Pb3SnF8 [Pm-3m] by PET-MAD-S 1.6 (machine-learned potential) → E_form -2.52 eV per atom
Ni5Al [C2/m] by DFT-PBE → maximum site-projected spin moment 0.218 μB, direction-averaged ωp 4.255 eV, ρ0λ averaged over transport directions 7.787 10⁻¹⁶ Ω m², ΔH_mix from the Fm-3m end members Al and Ni -270.6 meV/atom
NiCoB(110) surface [Fmmm], slab thickness = 7.2 Å by DFT-PBE → work function φ 4.70 eV
ordered K0.75Rb0.25H [Pm-3m] by DFT-PBE → bulk modulus 14 GPa
ordered Na0.5Li0.5NbO3 [R3] by DFT-PBEsol → E_form -2.57 eV per atom
Cs2O(11-20) surface [R-3m], slab thickness = 8.5 Å by PBE0@PBE → EA 0.95 eV; vs experiment: Cs2O (R-3m): electron affinity = 0.6 eV (n-type)
WC-type VN(11-20) surface, slab thickness = 6.8 Å by DFT-PBEsol → DOS near EF (about ±0.2 eV) 0.668 states/eV per atom
Re2W [P-3m1] by DFT-PBEsol → a-axis length 2.770 angstrom, length of lattice vector c 13.59 angstrom
Mo2S3Se [Cm], sheet, 1 layer by HSE06@PBE → calculated energy band gap 2.11 eV; vs experiment: Mo2S3Se (alloy, P63/mmc): optical gap = 1.79 eV (1 layer, photoluminescence)
NiAs-type CrSb(11-20) surface [P63/mmc], slab thickness = 6.0 Å by DFT-PBE → mean nearest-neighbor separation 2.696 angstrom, height difference between the highest and lowest nuclei in the film 4.004 angstrom, shortest interatomic distance d_min 2.690 angstrom
rock-salt PbTe [Fm-3m] by DFT-HSE06 → calculated minimum direct band gap 1.031 eV; vs experiment: smallest direct gap = 0.32 eV (rocksalt, 300 K, direct)
cubic Laves phase Zn2Hf, neutral H(i), 24-atom simulation cell, Zn-rich chemical potentials by DFT-PBE → energy of formation -0.12 eV
Ni2Fe [I4/mmm], Pt(Fe), substitution level 1/9 by DFT-PBE → DOS near EF (about ±0.4 eV) 0.998 states/eV per atom, spin polarization near the Fermi level -54.04 %, net magnetic moment of the simulation cell (spin only) 33.57 μB, maximum site-projected spin moment 2.737 μB
Cd3Cu3P4 [P-43m] by DFT (LDA) (remark: doubtful: it includes the strain energy of another functional's geometry) → E_form 0.20 eV per atom
SiGeN2O [P21], F(O), doped with 16.7% fluorine by HSE06@PBE → calculated widest band gap in the vicinity of the Fermi level 2.195 eV, calculated energy of the lowest unoccupied state relative to the highest occupied state 1.628 eV, net magnetic moment of the simulation cell (spin only) 1 μB, maximum site-projected spin moment 0.220 μB
CdSb-type ZnAs(001) surface, slab thickness = 11.5 Å by DFT-r2SCAN → IP 4.91 eV
ReW4 [C2/m] by DFT-PBE → DOS near EF (about ±0.2 eV) 0.710 states/eV per atom
MoP(10-10) surface [P63/mmc], slab thickness = 11.1 Å by DFT-PBEsol → DOS near EF (about ±0.2 eV) 0.521 states/eV per atom
FeCo(100) surface [Cmmm], slab thickness = 8.5 Å by DFT-PBE → DOS near EF (about ±0.2 eV) 1.058 states/eV per atom, spin polarization near the Fermi level -63.56 %, maximum site-projected spin moment 2.900 μB
W3MoS6Se2 [Cm], sheet, 2 layers by DFT-HSE06 (remark: doubtful) → IP 5.97 eV
Hf2Zr4CN5 [C2/m] by WC (remark: doubtful: it includes the strain energy of another functional's geometry) → E_form -2.00 eV per atom
FeTa3 [Fm-3m] by DFT-PBEsol → bulk modulus 226 GPa
potassium chloride (KCl) [Pm-3m], Rb-for-K substitution, on 1 of 16 sublattice sites by DFT (LDA) → ΔE_sub 0.02 eV
ordered In0.2Ga0.8As0.6Sb0.4(010) surface [Cm], slab thickness = 4.2 Å by DFT-PBEsol → IP 5.05 eV
B4AsN3 [P-43m] by DFT-PBEsol → density 4.325 g/cm^3, mean nearest-neighbor separation 1.688 angstrom, a-axis length 3.947 angstrom, average bond length from As to its 4 closest atoms 1.877 angstrom, average bond length from N to its 4 closest atoms 1.661 angstrom
Ag3CuBr4 [P-43m] by DFT-PBEsol → atomic volume 26.9 Å³/atom
ordered MgSn0.25Ge0.25Si0.5N2 [P1] by DFT (LDA) → atomic volume 11.6 Å³/atom
WMoSi4 [P4/mmm], (101) surface, 8.9 Å film by DFT-PBEsol → surface energy 2.49 J/m²
ScAlSb2 [R3m], (11-20) surface, 4.5 Å film by DFT-PBE → mean nearest-neighbor separation 2.687 angstrom, height difference between the highest and lowest nuclei in the film 2.320 angstrom, shortest interatomic distance d_min 2.623 angstrom
ZnS [Cm], I(S) (site 4 of 5), substitution level 1/15 by DFT-PBE (remark: doubtful) → ΔE_sub 2.49 eV
Hf5CN4 [I4/m] by DFT-r2SCAN → E_form -1.87 eV per atom
CaHF [F-43m], (110) surface, 9.7 Å film by DFT-PBE → surface energy 0.54 J/m²